Q: What does DFT (PBEsol) give for OsIn3 (space group P42/mnm)?
A: The formation energy from the elements is 0.02 eV per atom.

Q: What does DFT (PBEsol) give for CoMn2Ge (space group P4/mmm, #123) (+3% biaxial strain in the (001) plane, other dimensions held) (remark: doubtful)?
A: The MAE (positive for easy axis) is 0.120 meV/atom and the magnetocrystalline anisotropy constant K (K > 0 for an easy axis) is 1.565 MJ/m³.

Q: What does PET-OMat-S (machine-learned potential) give for CaBa4Te5 (space group R-3m, #166)?
A: The lowest ω_opt(Γ) (< 0 if imaginary) is 33.23 cm^-1.

Q: What does DFT (PBEsol) give for MoTaZr2Ge2 (space group Pmc21, #26)?
A: The electronic density of states near the Fermi level (within about 0.4 eV) is 0.338 states/eV per atom.

Task: estimate the rVV10 result for Pt2HfS3Se3 (space group P3m1, #156).
Answer: average volume per atom 21.7 Å3/atom

When unstrained MoAs2 (C2) is measured, the volume is 16.77 Å³/atom (diffraction).
Task: estimate the r2SCAN-L result for MoAs2 (space group Cmc21, #36) (+1% biaxial strain in the (001) plane).
Answer: average volume per atom 17.6 Å3/atom

Q: What does DFT (PBEsol) give for Ti2VAu (space group P42/mmc)?
A: The lowest ω_opt(Γ) (< 0 if imaginary) is 100.1 cm^-1.

Task: estimate the PET-OMat-S (machine-learned potential) result for Mo6WNb (space group P4/mmm, #123).
Answer: Voigt–Reuss–Hill shear modulus 107.7 GPa, E_VRH 281.6 GPa, C11 382.3 GPa, C12 201.1 GPa, C13 151.4 GPa and C33 428.9 GPa

Task: estimate the TASK result for Rb2NaAuH6 (space group I4/mmm).
Answer: theoretical lowest direct band-gap energy E_dir 2.893 eV

Task: estimate the DFT (PBEsol) result for BiBa2I (space group R-3m, #166).
Answer: lowest ω_opt(Γ) (< 0 if imaginary) 54.22 cm^-1

Task: estimate the r2SCAN meta-GGA result for Pd5YSe (space group P4/mmm, #123).
Answer: average volume per atom 17.3 Å3/atom

Task: estimate the SOGGA result for Pt3Pd5V4 (space group C2, #5).
Answer: electronic density of states near the Fermi level (within about 0.4 eV) 0.766 states/eV per atom

Q: What does MGGAC give for BiSnAg2 (space group P3m1, #156)?
A: The electronic density of states near the Fermi level (within about 0.4 eV) is 0.399 states/eV per atom.

Task: estimate the DFT (PBEsol) result for MoWNbTa (space group F-43m, #216) (+0.75% uniaxial strain along [001]).
Answer: average volume per atom 16.5 Å3/atom

Task: estimate the DFT (PBEsol) result for Pd3V (space group P63/mmc, #194) (+0.75% biaxial strain in the (0001) plane).
Answer: strain component in the direction normal to (0001) -0.567 %

Task: estimate the rVV10 result for VSn2Se6 (space group P-31m) (remark: not the ground state; doubtful).
Answer: lowest ω_opt(Γ) (< 0 if imaginary) -99.59 cm^-1

Q: What does PET-OMAD-S (machine-learned potential) give for AlIn3GaN5 (space group R3m, #160) (-2.25% uniaxial strain along [11-20])?
A: The E_strained − E_unstrained is 3.931 meV/atom and the longitudinal stress in uniaxial tension (+) or compression (−) is -4.128 GPa.

Task: estimate the DFT-LDA result for CaAg2GeO4 (space group I222) (on the lattice of SrAg2GeO4).
Answer: electronic density of states near the Fermi level (within about 0.2 eV) 0.057 states/eV per atom

Task: estimate the AM05 result for Ni2PtCo5 (space group I4/mmm, #139) (remark: doubtful: it includes the strain energy of another functional's geometry).
Answer: formation energy from the elements -0.01 eV per atom

Q: What does MS-PBEl give for V2HfC2 (space group R-3m, #166) (remark: doubtful: it includes the strain energy of another functional's geometry)?
A: The formation energy from the elements is -0.60 eV per atom.

Task: estimate the HSE06 hybrid DFT result for Au2SnSb (space group P4/mmm) (+1.6% uniaxial strain along [110]).
Answer: electronic density of states near the Fermi level (within about 0.2 eV) 0.391 states/eV per atom and mean carrier speed at the Fermi energy 12.54 10⁵ m/s

Q: What does r2SCAN meta-GGA give for Pt5La (space group P6/mmm, #191)?
A: The formation energy from the elements is -0.84 eV per atom.

Task: estimate the DFT-LDA result for CsKPdSi2 (space group P-6m2).
Answer: electron effective mass 0.34 m₀

Task: estimate the optPBE-vdW result for PtMn (space group Amm2, #38) (remark: not the ground state; doubtful: it includes the strain energy of another functional's geometry).
Answer: formation energy from the elements -0.19 eV per atom

Task: estimate the PET-OMat-S (machine-learned potential) result for Al2MnV3C2 (space group P3m1, #156).
Answer: bulk modulus B0 158 GPa

Task: estimate the r2SCAN meta-GGA result for TiP (space group Fm-3m).
Answer: C44 63.41 GPa, Poisson's ratio (Voigt–Reuss–Hill average) 0.245, vL (polycrystal) 7.843 km/s, polycrystalline transverse sound velocity 4.560 km/s and ΘD (elastic) 604.4 K

Q: What does r2SCAN+D3(BJ) give for TeI4 (space group I41/amd)?
A: The average volume per atom is 42.7 Å3/atom.

Q: What does HSE06 hybrid DFT give for CdCs2S2 (space group Ibam, #72)?
A: The length of lattice vector a is 7.487 Å, the unit-cell edge length b is 13.97 Å, the lattice parameter c is 6.787 Å, the crystal density is 4.138 g/cm^3 and the mean NN distance is 2.973 Å.

Q: What does GW (G0W0@r2SCAN) give for Rb2SBr4 (space group I4/mmm, #139)?
A: The theoretical band gap is 4.36 eV.

Measurements on GaMo2C (P63/mmc) find a band gap of 0 eV (a metal, no gap).
Task: estimate the LDA+SOC result for GaMo2C MAX phase (space group P63/mmc, #194).
Answer: theoretical band gap 0.00 eV

Q: What does PET-MAD-S 1.6+D3(BJ) (machine-learned potential) give for Hg3ZnSe2Te2 (space group Cmm2, #35)?
A: The formation energy from the elements is -0.32 eV per atom.

Task: estimate the MACE-MPA-0 (machine-learned potential) result for A15 Mo3Ge.
Answer: bulk modulus B0 269 GPa